Simulation summary

NbWMo2 [#225]
functional: DFT (LDA)
energy of formation: -0.11 eV per atom

InVNAs [P3m1]
functional: DFT-r2SCAN
remark: doubtful
energy of formation: -0.23 eV per atom

Pt2Si [#139]
functional: DFT-PBE
energy of formation: -0.71 eV per atom
measured: formation enthalpy -190 kJ/mol (298.15 K, calorimetry)

CuRh3 [#221]
functional: DFT-PBE
energy of formation: 0.10 eV per atom

MgCuO2 [#115]
functional: SCAN
remark: doubtful: it includes the strain energy of another functional's geometry
energy of formation: -1.79 eV per atom

ordered Sr0.25Ca0.75O [#221]
functional: PBE+D3
remark: doubtful: it includes the strain energy of another functional's geometry
energy of formation: -2.96 eV per atom

AuCu2In [#164]
functional: PET-MAD-S 1.6 (machine-learned potential)
energy of formation: 0.12 eV per atom

ZnSe [Fm-3m]
functional: DFT-r2SCAN
energy of formation: -0.53 eV per atom
measured: ZnSe (stilleite, F-43m): formation enthalpy -39.1 kcal/mol (298 K)

InAl2Sb2As [#119]
functional: PET-OMat-S (machine-learned potential)
energy of formation: -0.20 eV per atom

Zr2TiC3 [#139]
functional: optB88-vdW
remark: doubtful: it includes the strain energy of another functional's geometry
energy of formation: -0.94 eV per atom

Na4Br3F [#221]
functional: DFT-r2SCAN
remark: doubtful: it includes the strain energy of another functional's geometry
energy of formation: -2.03 eV per atom

KAg3Br4 [Pm-3m]
functional: PET-OMAD-S (machine-learned potential)
energy of formation: -0.66 eV per atom

Zr2TaHfN4 [P-6m2]
functional: PW91
energy of formation: -1.58 eV per atom

Ti2CN [#187]
functional: DFT-r2SCAN
energy of formation: -1.37 eV per atom

ε-TiH2
functional: rSCAN
remark: doubtful: it includes the strain energy of another functional's geometry
energy of formation: -0.58 eV per atom
measured: formation enthalpy -144.3 kJ/mol (298.15 K)

RhAl3 [#221]
functional: PET-OMAD-S (machine-learned potential)
energy of formation: -0.49 eV per atom

Sr4Te3O [Pm-3m]
functional: DFT-PBEsol
energy of formation: -1.65 eV per atom

Mg4Ag3Au [#229]
functional: PET-OMAD-S (machine-learned potential)
energy of formation: -0.34 eV per atom

Y3TiN4 [Pm-3m]
functional: PET-OMAD-S (machine-learned potential)
energy of formation: -1.73 eV per atom

YB6 [#221]
functional: DFT-PBE
energy of formation: -0.40 eV per atom

TiMo3Al2C2 [P3m1]
functional: DFT-PBEsol
energy of formation: -0.40 eV per atom

FeSeS [#18], 2/2 superlattice
functional: DFT-PBEsol
energy of formation: -0.55 eV per atom

rock-salt GeS [Fm-3m]
functional: PET-OMat-S (machine-learned potential)
energy of formation: -0.21 eV per atom
measured: GeS (orthorhombic, Pnma): formation enthalpy -69 kJ/mol

PbCdSe2 [R-3m]
functional: DFT (LDA)
remark: doubtful: it includes the strain energy of another functional's geometry
energy of formation: -0.48 eV per atom